{"formula": "FeCoNi (010) surface", "sg": "No. 44", "case": "5.3 Å film", "xc": "DFT (PBEsol)", "nearest-neighbor distance averaged over all atoms [Å]": 2.433, "distance between the top and bottom atomic planes of the slab [Å]": 3.478, "shortest interatomic contact [Å]": 2.426}
{"formula": "Ba4Nb2O9", "sg": "No. 176", "case": "neutral Ba monovacancy (VBa) (site 3 of 3), 30-atom cell, from the pure elements", "xc": "DFT (PBEsol)", "energy of formation [eV]": 8.73}
{"formula": "WMoO6", "sg": "No. 38", "case": "isolated sheet, 1 layer", "xc": "DFT-LDA", "cleaving energy [J m⁻²]": 0.41}
{"formula": "ScTaC2", "sg": "No. 166", "xc": "PET-OMAD-S (machine-learned potential)", "remark": "without LO-TO splitting", "ω_max(Γ) [1/cm]": 713}
{"formula": "GaBP2", "sg": "R3m", "case": "neutral Ga-on-B antisite, 28-atom cell", "xc": "HSE06@PBE", "remark": "doubtful", "computed largest E_g near the Fermi energy [eV]": 1.325, "computed E_LUMO − E_HOMO [eV]": 1.325}
{"formula": "SnGeSb4Te8", "sg": "No. 12", "case": "neutral Sb-on-Te antisite (SbTe) (site 1 of 4), 42-atom cell", "xc": "rVV10", "computed largest E_g near the Fermi energy [eV]": 0.208, "computed E_LUMO − E_HOMO [eV]": 0.000}
{"formula": "VCoSi", "sg": "No. 216", "case": "neutral vanadium-on-Si antisite, 24-atom cell, from the pure elements", "xc": "r2SCAN meta-GGA", "remark": "doubtful: it includes the strain energy of another functional's geometry", "energy of formation [eV]": 3.72}
{"formula": "Ba2PtAuAs2", "sg": "No. 38", "xc": "PET-MAD-S 1.6 (machine-learned potential)", "atomic volume [Å³ per atom]": 26.7}
{"formula": "Sc3TiN4", "sg": "Pm-3m", "case": "In substituting for Ti, 1 in 4", "xc": "DFT (PBE)", "energy of substitution [eV]": 4.57}
{"formula": "CoWP (010) surface", "sg": "No. 62", "case": "5.6 Å film", "xc": "DFT (PBE)", "γ_surf [J m⁻²]": 2.44}
{"formula": "ScIn3O6", "sg": "No. 146", "case": "Ca substitutional on Sc (CaSc), 1 in 4", "xc": "LAK", "total spin moment per cell [μ_B]": 0.998, "largest local spin magnetic moment μ_spin [μ_B]": 0.076}
{"formula": "FePtNi2 (110) surface", "sg": "No. 47", "case": "6.3 Å film", "xc": "r2SCAN meta-GGA", "near-Fermi-level density of states (DOS, window half-width ≈ 0.2 eV) [states/eV per atom]": 0.785, "spin polarization around the Fermi energy [%]": -64.50, "largest local spin magnetic moment μ_spin [μ_B]": 3.238}
{"formula": "TiS2", "sg": "No. 194", "case": "isolated sheet, 1 layer", "xc": "HSE06 hybrid DFT", "computed E_g [eV]": 1.71, "measured": "TiS2 (P-3m1): band gap 1.0 eV (film, 1 layer, ARPES)"}
{"formula": "Ce2TeI2", "sg": "No. 166", "case": "isolated sheet, 1 layer", "xc": "PET-OMat-S (machine-learned potential)", "remark": "doubtful: it includes the strain energy of another functional's geometry", "E_form [eV/atom]": -1.41}
{"formula": "W2S3Se", "sg": "C2/m", "case": "Fe substituting for W (next to 4 S and 2 Se), 1 in 8", "xc": "MACE-MPA-0+D3(BJ) (machine-learned potential)", "energy of substitution [eV]": 1.93}
{"formula": "PdAu (100) surface", "sg": "No. 129", "case": "5.7 Å film", "xc": "r2SCAN meta-GGA", "near-Fermi-level density of states (DOS, window half-width ≈ 0.2 eV) [states/eV per atom]": 1.099}
{"formula": "wurtzite InP", "sg": "P63mc", "case": "Ge substituting for P, 25% Ge", "xc": "DFT (PBE)", "lattice constant a [Å]": 4.197, "c [Å]": 7.156, "average distance from the impurity site to the 4 nearest atoms [Å]": 2.712, "relative change in volume per atom [%]": 3.247}
{"formula": "Pd2SiGe", "sg": "No. 26", "case": "Bi substitutional on Ge (BiGe), 12.5% Bi", "xc": "DFT (PBEsol)", "near-Fermi-level density of states (DOS, window half-width ≈ 0.4 eV) [states/eV per atom]": 0.297}
{"formula": "YCI", "case": "Sc substituting for Y in a sheet, 1 in 8", "xc": "RPBE", "near-Fermi-level density of states (DOS, window half-width ≈ 0.4 eV) [states/eV per atom]": 0.265}
{"formula": "HfNi2Sb", "sg": "No. 194", "xc": "SevenNet-0 (machine-learned potential)", "atomic volume [Å³ per atom]": 15.9}
{"formula": "Bi2O2S", "sg": "I4/mmm", "xc": "HSE06@PBE", "computed E_g [eV]": 1.54}
{"formula": "B2 RhIn (110) surface", "case": "6.8 Å film", "xc": "DFT (PBEsol)", "work function [eV]": 4.67}
{"formula": "LaNi2Si2", "case": "thin film exposing the (100) face, about 8 Å thick (on the ordered crystal's own axes)", "xc": "RPBE", "work function [eV]": 3.65}
{"formula": "TaNbRu2", "sg": "No. 123", "case": "Hf substitutional on Ta (HfTa), 1 in 8", "xc": "DFT (PBE)", "energy of substitution [eV]": -0.62}